According to r²SCAN, GaMnNbC in P-6m2, No. 187 (remark: doubtful) has a volume of 13.3 A^3/atom.

According to r²SCAN, Bi2CuAgBa in P4/nmm, No. 129 has a volume of 27.3 A^3/atom.

At the PET-OMat-S (machine-learned potential) level, In7Te in Fm-3m, No. 225 (-0.8% uniaxial deformation along [111]) shows a strain energy of 0.155 meV/atom and a uniaxial tensile stress (negative in compression) of -0.214 GPa.

According to HSE, ordered In0.6Al0.4Sb0.6As0.4 in Cm, No. 8 (pressurized to 1 GPa) has a calculated direct band gap of 0.913 eV.

According to GGA-PBEsol, CoTa in Pm-3m, No. 221 (remark: not the ground state) has a volume of 14.0 A^3/atom.

According to DFT-LDA, Sc2SbTe in R-3m has a ΔHf of -1.16 eV atom⁻¹.

According to GGA-PBEsol, SrHg2InBi in C2/m has a volume of 28.3 A^3/atom.

At the r²SCAN level, ordered Nb0.5Ta0.5 in Cmmm, No. 65 shows an electronic density of states near the Fermi level (within about 0.2 eV) of 1.359 states/eV per atom and a mean carrier speed at the Fermi energy of 5.507 10⁵ m/s.

According to r²SCAN, LuNi4Ga2Al in R-3m (-0.5% biaxial strain in the (10-10) plane) has an electronic density of states near the Fermi level (within about 0.2 eV) of 0.451 states/eV per atom, a strain energy of 0.403 meV/atom and an average in-plane stress (tensile positive) of -0.968 GPa.

According to SCAN+rVV10, ordered Mg0.5Hg0.5Se in C2/c, No. 15 has a volume of 25.4 A^3/atom.

According to r2SCAN+rVV10, Ge3Bi2Te6 in R3m (at 2 GPa) has a volume change of -5.150 %.

At the TPSS level, Ga3Ag2Sr in P6/mmm, No. 191 shows an electronic density of states near the Fermi level (within about 0.2 eV) of 0.289 states/eV per atom.

According to GGA-PBEsol, IrSnSr2O6 in C2/m, No. 12 has a net magnetic moment μ of 0.08 μ_B/atom.

At the SevenNet-l3i5 (machine-learned potential) level, Ca6SiGe5 in C2 (remark: without LO-TO splitting) shows a highest Γ-point phonon frequency of 259 cm^-1.

At the DFT-LDA level, Lu4P3Bi in Pm-3m, No. 221 shows a GH of 62.71 GPa, a VRH Young's modulus of 153.4 GPa, a C11 of 234.4 GPa, a C12 of 21.15 GPa, a C44 of 43.30 GPa and a ν_VRH of 0.223.

At the HSE06+D3 level, C8H7SbS2 in P21 shows a calculated direct band gap of 1.914 eV.

According to r²SCAN, Ti2SiMoC4 in P3m1, No. 156 ((0001) plane strained biaxially by -1%) has an electronic density of states near the Fermi level (within about 0.4 eV) of 0.359 states/eV per atom, a strain energy of 2.612 meV/atom and an average in-plane stress (tensile positive) of -3.366 GPa.

At the PET-OMat-S (machine-learned potential) level, AlZn2Pt in P63/mmc, No. 194 (remark: without LO-TO splitting) shows a highest Γ-point phonon frequency of 339 cm^-1.

Experiment gives W2BiNaO8 (alloy, I41/a) a band gap of 3.6 eV (10 K, optical transmission). At the mBJ level, W2BiNaO8 in C2/m, No. 12 shows a calculated energy band gap of 4.03 eV.

According to GGA-PBEsol, Ti5B6 in Cmmm, No. 65 has an electronic density of states near the Fermi level (within about 0.4 eV) of 0.482 states/eV per atom.

At the PET-OMat-S (machine-learned potential) level, Y2ScInN4 in Pmm2 shows a GH of 93.78 GPa, a VRH Young's modulus of 236.1 GPa, a ν_VRH of 0.259, a polycrystalline P-wave velocity of 6.911 km s⁻¹, a vt (polycrystal) of 3.942 km s⁻¹ and a Debye characteristic temperature from elastic data of 547.2 K.

According to HSE, Rb2SeI6 in Fm-3m, No. 225 (remark: doubtful) has a reciprocal of the direction-averaged inverse hole effective mass of 0.855 m_e.

At the r²SCAN level, Zn3TlInSe6 in R3 shows an average electron effective mass of 0.12 m_e.

At the r²SCAN level, Mn2CuSe4 in Fd-3m, No. 227 (FM configuration) shows a maximum site-projected spin moment of 3.807 μB.